Computed values

r2SCAN run on UCrC2 in Pnma finished: computed electronic band gap = 0.00 eV
r2SCAN run on MgHfF6 in R-3 finished: computed electronic band gap = 8.53 eV
HSE06 run on Zn(NH2)2 in I-42d finished: computed electronic band gap = 3.81 eV
HSE06 run on KNa11Rh6F36 in R3 finished: computed electronic band gap = 2.32 eV
HSE06 run on ordered In0.5Ga0.5N in P-4m2 finished: computed electronic band gap = 1.37 eV; vs experimental value: In0.5Ga0.5N (alloy, wurtzite, P63mc): band gap = 1.75 eV (film, 295 K, optical absorption)
DD-r²SCANH with spin-orbit coupling run on ordered BeGe0.5Si0.5N2 in I-4 finished: computed electronic band gap = 5.58 eV
HSE06 run on In7Ga8Al16IrO48 in P1 finished: computed electronic band gap = 2.73 eV
HSE06+D3 run on In(OH)2F in Pmn21 finished: computed electronic band gap = 4.88 eV
HSE06 run on Rb3BO3 in P21/c finished: computed electronic band gap = 4.18 eV
HSE06 run on LiZn2BS4 in Pmc21 finished: computed electronic band gap = 4.33 eV
r2SCAN run on Hf3Cd4B4 in R-3m finished: computed electronic band gap = 0.00 eV
r²SCANh run on Cu8Cd15ZnIn7BS32 in P1 finished: computed electronic band gap = 1.35 eV
r2SCAN run on CuGe64 in R-3m finished: computed electronic band gap = 0.00 eV
HSE06 run on Y2Se3 in Pnma finished: computed electronic band gap = 1.05 eV
GW (G₀W₀@r²SCAN) run on SrCa12Bi4Se2Br10 in I4/mmm, start: r²SCAN finished: computed electronic band gap = 2.99 eV
r2SCAN run on VS in Cmcm finished: computed electronic band gap = 0.92 eV
r²SCAN+rVV10 run on BeNiF6 in Pbca finished: computed electronic band gap = 1.77 eV
HSE06 run on SrMnO3 in R-3m finished: computed electronic band gap = 3.69 eV; vs experimental value: SrMnO3 (4H hexagonal perovskite, P63/mmc): band gap = 2.5 eV (film, UV-Vis transmission)
HSEsol run on Mg31BeSe32 in P-43m finished: computed electronic band gap = 3.55 eV
DD-r²SCANH with spin-orbit coupling run on Cd2InGaGe2N6 in I-42d finished: computed electronic band gap = 1.95 eV
HSE06 run on Zn2In2Al7P9 in Imm2 finished: computed electronic band gap = 1.32 eV
r²SCAN+rVV10 run on Y5Al3Se12 in Ia-3d finished: computed electronic band gap = 1.41 eV
HSE06 run on N2S3O2 in C2/c finished: computed electronic band gap = 2.14 eV
r2SCAN run on RbTaTeO6 in P4122 finished: computed electronic band gap = 2.75 eV
HSE06 run on Al3AsS3 in P3m1 finished: computed electronic band gap = 1.85 eV
r2SCAN run on KMo5SeS9 in P-1 finished: computed electronic band gap = 0.00 eV
r²SCAN+rVV10 run on Zn2RuCl6 in C2/m finished: computed electronic band gap = 2.20 eV
HSE06 run on ordered Ba0.5Sr0.5O in R-3m finished: computed electronic band gap = 3.98 eV
r2SCAN run on LiYC in P42/mmc, spin-restricted finished: computed electronic band gap = 0.19 eV
HSE06 run on Zn2AuScO4 in P-3m1 finished: computed electronic band gap = 2.20 eV
r²SCAN+rVV10 run on BaMo3Te3 in P63/m finished: computed electronic band gap = 0.00 eV
r2SCAN run on BaGa2Se4 in Cccm finished: computed electronic band gap = 2.28 eV